Simulation summary

BeZnTe₂ (space group P4̄m2, #115), temperature: 300, mass of: Zn, mass: 9.0
functional: Boltzmann equation in r2SCAN+rVV10, with Zn's mass set to 9
r2SCAN Boltzmann-transport lattice thermal conductivity κ_lat at 300 K, averaged over x, y and z, with the mass of one element artificially changed: 36.91 W/mK
r2SCAN Boltzmann-transport lattice thermal conductivity κ_l along the best-conducting direction at 300 K after mass substitution on one element: 38.33 W/mK
κ_lat along the lowest-conductivity axis (T = 300 K, BTE, r²SCAN, mass of one atomic species changed): 34.06 W/mK
r2SCAN-BTE phonon thermal conductivity anisotropy factor (highest/lowest direction) at 300 K after changing the atomic mass of one element: 1.13
direction-averaged κ_L at 300 K without isotope scattering (r2SCAN phonon BTE, modified atomic mass for one element): 45.08 W/mK
average phonon linewidth-to-frequency ratio at 300 K from the r2SCAN Boltzmann transport equation with the mass of one element modified: 0.58 %

Rb4NaGaP2 (space group Ibam)
functional: DFT-PBEsol
net magnetization: 0.00 μB per atom

AgRhS2 (space group P3m1)
functional: G0W0 with spin-orbit coupling
computed band-gap energy: 1.10 eV

rhombohedral BiFeO3 (space group R3c)
functional: r2SCANh
computed band-gap energy: 3.17 eV

Pd₆BH₃ (space group P31m, #157)
functional: DFT-r2SCAN
logarithmic average phonon frequency ω_log: 20.5 meV
twice the first moment of the Eliashberg function α²F(ω) in r2SCAN: 1105 meV²

Zn₃MgSi₃As₆S (space group R3, #146)
functional: r2SCANh
average volume per atom: 21.7 Å³/atom

WTeSe (space group P63mc), carriers: holes
functional: PBEsol, with HSE06's band energies
hole mobility along the highest-mobility axis (full matrix elements): 410 cm²/(V s)
μ_h (basal plane): 410 cm²/(V s)
μ_h along c (tetragonal, trigonal or hexagonal): 180 cm²/(V s)
product of the hole mobility and the 3/2 power of the relative DOS effective mass: 220 cm²/(V s)
hole transport lifetime τ_tr: 140 fs
p-type Seebeck coefficient magnitude predicted by that model for 10¹⁸ carriers/cm³: 420 μV/K

NbRbS₂ (space group P6₃/mmc, #194)
functional: r2SCAN+rVV10
m*_e along the lightest axis: 0.52 m_0
electron effective mass in the heaviest direction: 1.54 m_0
interband spacing to the next-higher band at the electron band edge: 0.02 eV
smallest vertical gap to the next band up among states near the conduction band edge: 0.00 eV
absolute CBM offset between spin channels: 0.00 eV
minimum eigenvalue of the hole effective-mass tensor: 0.36 m_0

AlInMgS₄ (space group Imma, #74)
functional: r2SCAN+rVV10
mass density: 3.41 g/cm^3
signed distance to the hull of all other phases (positive above): 27 meV atom⁻¹
cohesive energy of the solid: 4.14 eV/atom

PbMg₃Ba₂Sb₃ (space group P3̄m1, #164)
functional: DFT-r2SCAN
ΔE_f: -0.91 eV/atom

Hf₃CN (space group R3̄, #148)
functional: DFT-r2SCAN
net magnetization: 0.00 μB per atom

Ac₂O₂Te (space group I4/mmm, #139)
functional: DD-r2SCANH with spin-orbit coupling
DD-r2SCANH minimum direct gap minus fundamental gap: 0.07 eV

UMnPbSrO₆ (space group Pc, #7)
functional: r2SCAN+U
ΔE_f: -2.75 eV/atom

SnP2O7 (space group P63/m)
functional: a calculation of effective masses (r2SCAN on HSE06's structure, without spin-orbit coupling)
conduction-band density of states effective mass: 0.61 m_0
m*_DOS,h: 7.63 m_0
mean hole effective mass m_h*: 3.69 m_0
smallest vertical gap to the next band up among states near the conduction band edge: 0.66 eV
m*_e along the lightest axis: 0.51 m_0
electron effective mass in the heaviest direction: 0.68 m_0

SnO₂ (space group Pnma, #62)
functional: DFT-r2SCAN
net magnetization: 0.00 μB per atom

ScRhSi (space group Pnma)
functional: DFT-PBEsol
net magnetization: 0.00 μB per atom

Y₄C₃ (space group I4̄3d, #220), carriers: electrons
functional: a model fitted to full electron-phonon transport (PBEsol, on bands fitted to HSE06's, with spin-orbit coupling)
(S²σ)_max for electrons: 11 μW/(cm K²)

AgGeTaO₅ (space group C2/c, #15)
functional: DFT-r2SCAN
average volume per atom: 13.2 Å³/atom

InLa₄O₃ (space group P6₃/mmc, #194)
functional: r2SCAN, for the best-conducting or the mean polarisation
remark: above a zero of ε1 at 3.18 eV that is too damped to count
ħω_p of the lowest plasmon (most conductive polarisation or polarisation average): 12.80 eV

MgSi₁₀C₁₀ (space group P3m1, #156)
functional: DFT-PBEsol
average volume per atom: 10.6 Å³/atom

Mo₃V₂O₁₄ (space group Pna2₁, #33)
functional: r2SCAN+U
bulk modulus K: 46 GPa

Al₂Cu (space group Immm, #71)
functional: DFT-r2SCAN
G: 35 GPa
Young modulus: 96 GPa
observed: Al2Cu (I4/mcm): shear modulus 41.4 GPa (4.2 K, ultrasonic pulse-echo); Al2Cu (body-centred tetragonal, I4/mcm): Young's modulus 105 GPa

TaSr₂O₄ (space group I4/mmm, #139)
functional: r2SCAN, for the best-conducting or the mean polarisation
ħω_p of the lowest plasmon (most conductive polarisation or polarisation average): 2.13 eV

Rh₂Al₄O₉ (space group P3̄c1, #165), temperature: 300
functional: Boltzmann equation in r2SCAN
average lattice thermal conductivity at 300 K (r2SCAN): 16.9 W/mK
κ_lat along the lowest-conductivity axis (T = 300 K, BTE, r²SCAN): 16.76 W/mK
κ_L,max/κ_L,min at 300 K (r2SCAN, BTE): 1.03
mean relative spectral width of the phonon modes at 300 K from Boltzmann transport theory at the r²SCAN level: 0.83 %
wave-like tunneling fraction of the lattice thermal conductivity at 300 K from the Boltzmann transport equation with r2SCAN: 3.60 %

ZrTa2S6 (space group C2/m)
functional: r2SCAN+rVV10
average volume per atom: 20.4 Å³/atom

CuPt₉CsSiAs₂ (space group Amm2, #38)
functional: DFT-r2SCAN
ρ(300 K): 34.7 μΩ-cm

MnNi2Ge3 (space group Pnma)
functional: DFT-r2SCAN
ΔE_f: -0.20 eV/atom

ordered FeSe₁.₅S₀.₅ (space group P2₁, #4)
functional: r2SCAN+rVV10
G: 118 GPa
Young modulus: 274 GPa

bixbyite Al2O3 (space group Ia-3)
functional: DFT-HSE06
ΔE_f: -3.12 eV/atom
observed: Al2O3 (phase not stated): formation enthalpy -400 kcal/mol (thermodynamic measurements)

Ga₂Cd₅Sb₂S₅(100) surface (space group Imm2, #44)
functional: r2SCAN+rVV10
surface energy: 0.59 J/m2

GaLi₂GeO₃N (space group Pmn2₁, #31)
functional: a calculation of effective masses (r2SCAN on HSE06's structure, without spin-orbit coupling)
conduction-band density of states effective mass: 0.35 m_0
m*_DOS,h: 4.28 m_0
mean hole effective mass m_h*: 2.69 m_0
smallest vertical gap to the next band up among states near the conduction band edge: 2.24 eV
m*_e along the lightest axis: 0.31 m_0
electron effective mass in the heaviest direction: 0.42 m_0

ZnBeSe2 (space group P-4m2), (112) surface
functional: DFT-r2SCAN
surface energy: 0.45 J/m2